C4H16I4N2O2Pb (P21/c): calculated and measured properties

### Volume
| source | value | notes |
|---|---|---|
| lab | 14.02 Å³/atom | 293 K, diffraction |
| lab | 13.91 Å³/atom | 173 K, diffraction |
| r²SCAN+rVV10 | 13.64 Å³/atom | calculated |